## ordered Ge0.125Si0.875 [Pmm2, No. 25], at 1 GPa
GFN1-xTB (tight binding) results
remark: without LO-TO splitting
ω_max(Γ): 451 1/cm

## Hf3TiO8 [P-4m2]
GGA-PBEsol results
remark: without LO-TO splitting
ω_max(Γ): 706 1/cm

## Pd-Ag-Cu compound PdAgCu2 [P4/mmm, No. 123]
GGA-PBE results
remark: without LO-TO splitting
ω_max(Γ): 231 1/cm

## chalcopyrite CuInSe2 [I-42d]
MACE-MPA-0+D3(BJ) (machine-learned potential) results
remark: without LO-TO splitting
ω_max(Γ): 214 1/cm
lab value: highest zone-centre phonon 212 cm⁻¹ (unpolarised far-infrared reflectivity)

## delafossite copper indium oxide, +1.6% biaxial strain in the (11-20) plane, other dimensions held
PBEsol+D3 results
remark: without LO-TO splitting
ω_max(Γ): 617 1/cm
lab value: unstrained CuInO2 (3-layer polytype, R-3m): highest zone-centre phonon 678 cm⁻¹ (powder, Raman)

## calcium pernitride (CaN2) [I4/mmm, No. 139]
rev-vdW-DF2 results
remark: without LO-TO splitting
ω_max(Γ): 1499 1/cm

## NbZr2TiSi4 (niobium zirconium titanium silicide) [Pm, No. 6]
SevenNet-0 (machine-learned potential) results
remark: without LO-TO splitting
ω_max(Γ): 360 1/cm

## gallium monosulfide (GaS), atomically thin sheet
GGA-PBEsol results
remark: without LO-TO splitting
ω_max(Γ): 370 1/cm

## zinc-blende aluminum monophosphide [F-43m, No. 216]
GGA-PBEsol results
remark: without LO-TO splitting
ω_max(Γ): 435 1/cm
lab value: zone-centre TO phonon 54.5 meV, or 440 cm⁻¹ (zincblende)

## elemental silicon-II, +3% uniaxial strain along [110]
MACE-MPA-0 (machine-learned potential) results
remark: without LO-TO splitting
ω_max(Γ): 241 1/cm
lab value: unstrained Si (diamond cubic, Fd-3m): highest zone-centre phonon 520.4 cm⁻¹ (Raman spectroscopy)

## BaPt2Te3 (barium platinum telluride) [P41212, No. 92]
SevenNet-l3i5 (machine-learned potential) results
remark: without LO-TO splitting
ω_max(Γ): 211 1/cm

## ordered Cd0.5Zn0.5Cl2, atomically thin sheet, +3.6% biaxial strain in its plane
GGA-PBE results
remark: without LO-TO splitting
ω_max(Γ): 228 1/cm

## FeNi5 [P-3m1]
PET-OMat-S (machine-learned potential) results
remark: without LO-TO splitting
ω_max(Γ): 300 1/cm

## lithium cesium tungstate (CsLiWO4) [I-4, No. 82]
GGA-PBE results
remark: without LO-TO splitting
ω_max(Γ): 937 1/cm

## lanthanum monoxide (LaO) [Fm-3m, No. 225], on the lattice of NdO
PET-OMat-S (machine-learned potential) results
remark: without LO-TO splitting
ω_max(Γ): 348 1/cm

## Ti3AlC (titanium aluminum carbide) [Pm-3m, No. 221]
SevenNet-l3i5 (machine-learned potential) results
remark: without LO-TO splitting
ω_max(Γ): 596 1/cm